Au1 Be3 Pd2 in No. 164 by r2SCAN meta-GGA => volume 12 Å³/atom
Co1 Mn1 Si1 in No. 194, no spin by r2SCAN meta-GGA => volume 11 Å³/atom; vs experiment: Co1 Mn1 Si1 (Pnma): volume = 12.27 Å³/atom (diffraction)